First-principles data

Q: What does PBE give for CoFePtNi$_9$ (No. 99)?
A: The theoretical density is 10.17 g/cm3, the mean nearest-neighbor separation is 2.484 Å, the cell length a is 3.582 Å, the unit-cell edge length c is 10.67 Å and the average of the 12 shortest interatomic distances from the Co site is 2.497 Å.

Task: estimate the r²SCAN result for Pd4PtGe (P-6m2).
Answer: theoretical density 12.64 g/cm3, mean nearest-neighbor separation 2.597 Å, cell length a 4.408 Å, unit-cell edge length c 5.411 Å and Pd-site bond distance averaged over the first neighbor shell 2.813 Å

In experiments on In (face-centred tetragonal, I4/mmm), the density is 7.31 g/cm³ (293 K).
Task: estimate the PBE result for In (No. 225).
Answer: theoretical density 6.916 g/cm3, mean nearest-neighbor separation 3.391 Å, cell length a 4.795 Å and average of the 12 shortest interatomic distances from the In site 3.391 Å

Task: estimate the PBE result for GaTaGe2 (P63mc).
Answer: theoretical density 8.323 g/cm3, mean nearest-neighbor separation 2.594 Å, cell length a 4.146 Å, unit-cell edge length c 10.61 Å and average of the 7 shortest interatomic distances from the Ta site 2.741 Å

Q: What does PBE give for WMo2 (Fmmm)?
A: The theoretical density is 13.05 g/cm3, the mean nearest-neighbor separation is 2.742 Å, the cell length a is 3.171 Å, the unit cell dimension b is 4.486 Å, the unit-cell edge length c is 13.44 Å and the average of the 8 shortest interatomic distances from the W site is 2.747 Å.

Q: What does PBEsol give for Ti2CSi (R-3m)?
A: The theoretical density is 4.428 g/cm3, the mean nearest-neighbor separation is 2.247 Å, the cell length a is 3.024 Å, the unit-cell edge length c is 19.30 Å and the average of the 3 shortest interatomic distances from the Ti site is 2.098 Å.

Q: What does PBE give for La$_5$ScO$_9$ (No. 146)?
A: The theoretical density is 6.024 g/cm3, the mean nearest-neighbor separation is 2.275 Å, the cell length a is 6.701 Å, the unit-cell edge length c is 18.79 Å and the average of the 4 shortest interatomic distances from the Sc site is 2.025 Å.

Q: What does r²SCAN give for Sn3HgSe4 (R-3m)?
A: The theoretical density is 6.887 g/cm3, the mean nearest-neighbor separation is 2.962 Å, the cell length a is 4.230 Å, the unit-cell edge length c is 40.74 Å and the average of the 6 shortest interatomic distances from the Sn site is 2.988 Å.

Q: What does PBE give for HfZrSe4 (P4/mmm)?
A: The theoretical density is 6.840 g/cm3, the mean nearest-neighbor separation is 2.843 Å, the cell length a is 4.650 Å, the unit-cell edge length c is 6.575 Å and the average of the 8 shortest interatomic distances from the Zr site is 2.855 Å.

Q: What does PBEsol give for PtCu$_2$Al$_2$ (No. 160)?
A: The theoretical density is 9.151 g/cm3, the mean nearest-neighbor separation is 2.558 Å, the cell length a is 2.785 Å, the unit-cell edge length c is 30.49 Å and the average of the 12 shortest interatomic distances from the Pt site is 2.711 Å.

Task: estimate the PBEsol result for Mo$_6$PtAl (No. 200) ((110) in-plane biaxial strain of +1.6%).
Answer: theoretical density 10.77 g/cm3, mean nearest-neighbor separation 2.522 Å, smallest first-neighbour distance of aluminum 2.733 Å, distance from Al to its farthest first-shell neighbor 2.790 Å and relative change in the (110) interplanar spacing -1.320 %

Q: What does PBE give for HfSi3O8 (P2/m)?
A: The theoretical density is 5.907 g/cm3, the mean nearest-neighbor separation is 1.832 Å, the cell length a is 4.371 Å, the unit cell dimension b is 2.831 Å, the unit-cell edge length c is 8.876 Å and the conventional unit-cell parameter β is 90.23 degrees.

Task: estimate the PBE result for InScSe$_3$ (No. 167).
Answer: theoretical density 4.983 g/cm3, mean nearest-neighbor separation 2.600 Å, cell length a 6.970 Å, unit-cell edge length c 18.85 Å and average of the 6 shortest interatomic distances from the Sc site 2.711 Å

Experimentally, LuRu2Si2 (I4/mmm) has a = 4.131, c = 9.411 Å (diffraction).
Q: What does PBEsol give for LuRu$_2$Si$_2$ (No. 139)?
A: The theoretical density is 9.046 g/cm3, the mean nearest-neighbor separation is 2.504 Å, the cell length a is 4.114 Å, the unit-cell edge length c is 9.398 Å and the average of the 18 shortest interatomic distances from the Lu site is 3.176 Å.

Q: What does PBEsol give for MnFe$_3$ (No. 221) ((001) in-plane biaxial strain of +0.5%) (remark: doubtful)?
A: The theoretical density is 9.232 g/cm3, the mean nearest-neighbor separation is 2.414 Å, the smallest first-neighbour distance of manganese is 2.414 Å, the distance from Mn to its farthest first-shell neighbor is 2.427 Å and the relative change in the (001) interplanar spacing is -0.590 %.

Q: What does PBE give for Cu3Au-type PtCu$_3$ (remark: doubtful)?
A: The theoretical density is 12.36 g/cm3.